Experimentally, RbAuCl4 (C2/c) has an optical gap of 2.37 eV (layered ABX4 type, monoclinic, powder absorption spectroscopy). We ran r²SCANh on RbAuCl₄ [C2/c, no. 15] and found that its calculated band gap is 3.00 eV. In the lab, Gd4GaSbS9 (Aea2) shows a band gap of 2.41 eV (orthorhombic). When Gd4GaSbS9 [Aea2] (on the r2SCAN structure) is calculated with hybrid DFT (HSE06), the calculated band gap is 3.13 eV. Experiment gives Zn2GeO4 (R-3) a band gap of 4.68 eV. We ran G₀W₀@r²SCAN, plus r²SCAN's shift by spin-orbit coupling on Zn2GeO4 [R-3] (on the r2SCAN structure) and found that its calculated band gap is 4.87 eV. We ran TASK on Sn2Ta2O7 [Fd-3m] (on the r2SCAN structure) and found that its calculated band gap is 1.91 eV. In the lab, CsCl (Pm-3m) shows a band gap of 8.3 eV (CsCl type, mostly low-temperature values). When alpha-CsCl [Pm-3m, no. 221] (on the r2SCAN+rVV10 structure) is calculated with CAM-B3LYP, the calculated band gap is 9.71 eV. Measurements on CsErZnSe3 (Cmcm) find an optical gap of 2.56 eV (for the face normal to the 10.9 Å axis, at an unstated temperature, by optical absorption, on a single crystal). We ran DD-RSH-CAM on CsErZnSe₃ [Cmcm, no. 63] (on the r2SCAN+rVV10 structure) (remark: 4f levels left out) and found that its calculated band gap is 3.64 eV. When La₁₀OSe₁₄ [I4₁/acd, no. 142] is calculated with revTPSS, the calculated band gap is 1.59 eV. We ran rVV10 on BaV₆O₁₁ [P6₃/mmc, no. 194] and found that its calculated band gap is 0.00 eV. Experiment gives ZnTe (F-43m) a band gap of 2.26 eV (cubic, 300 K). When ZnTe [F-43m, no. 216] is calculated with DFT (r2SCAN), the calculated band gap is 1.78 eV. When alpha-MgH₂ (on the r2SCAN structure) is calculated with B3LYP, the calculated band gap is 5.56 eV. In experiments on Gd2O3 (Ia-3), the band gap is 5.4 eV (at an unstated temperature). We ran LC-ωPBE on bixbyite Gd₂O₃ (on the r2SCAN structure) and found that its calculated band gap is 10.32 eV. Experiment gives CaTe (Fm-3m) an optical gap of 4.1 eV. When rock-salt CaTe [Fm-3m, no. 225] (on the r2SCAN+rVV10 structure) is calculated with G₀W₀@r²SCAN, the calculated band gap is 3.19 eV. When Ba₃MgTa₂O₉ [P-3m1, no. 164] (on the r2SCAN structure) is calculated with LC-ωPBE, the calculated band gap is 10.37 eV. When Na2Ti6O13 (C2/m) is measured, the band gap is 3.5 eV (powder). We ran an optimally tuned hybrid on Na₂Ti₆O₁₃ [C2/m, no. 12] (on the r2SCAN structure) and found that its calculated band gap is 5.12 eV. When Fe₂BP₃O₁₂ [P6₃/m, no. 176] (on the r2SCAN+U structure) is calculated with LC-ωPBE, the calculated band gap is 9.62 eV. We ran SCAN on Ba₂YCu₄O₈ [Cmmm, no. 65] and found that its calculated band gap is 0.00 eV. Experiment gives NbS2Cl2 (C2/m) a band gap of 1.89 eV (single crystal, 298 K, indirect, optical absorption). We ran G₀W₀@PBE on NbS2Cl2 [C2/m] (on the r2SCAN+rVV10 structure) and found that its calculated band gap is 2.62 eV. Measurements on CsInCl3 (I4/m) find an optical gap of 3.0 eV (charge-ordered distorted double perovskite, 300 K, optical absorbance). When CsInCl₃ [I4/m, no. 87] is calculated with revTPSS, the calculated band gap is 2.13 eV. When Nd₃Ga₃Ge₂O₁₀S₃ [P-62c, no. 190] (on the r2SCAN structure) is calculated with PBE0 (remark: 4f levels left out), the calculated band gap is 5.31 eV. When CdP2 (P43212) is measured, the band gap is 2.02 eV (single crystal, 293 K). We ran B3LYP on beta-CdP2 [P43212] and found that its calculated band gap is 2.58 eV. In the lab, ZrO2 (P21/c) shows a band gap of 5.5 eV. When monoclinic ZrO₂ [P2₁/c, no. 14] is calculated with MS2, the calculated band gap is 3.92 eV. When Tm2ZnS4 (Pnma) is measured, the band gap is 3.6 eV (olivine type). We ran G₀W₀@HSE06 on olivine-type Tm₂ZnS₄ (on the r2SCAN structure) (remark: 4f levels left out) and found that its calculated band gap is 4.25 eV. As measured, LiGaSe2 (Pna21) has a band gap of 3.13 eV (295 K, optical transmittance). When LiGaSe₂ [Pna2₁, no. 33] (on the r2SCAN structure) is calculated with G₀W₀@PBE, the calculated band gap is 3.49 eV. In the lab, NaAsS2 (P21/c) shows a band gap of 2.23 eV. When NaAsS₂ [P2₁/c, no. 14] (on the r2SCAN structure) is calculated with r²SCANh, the calculated band gap is 2.04 eV.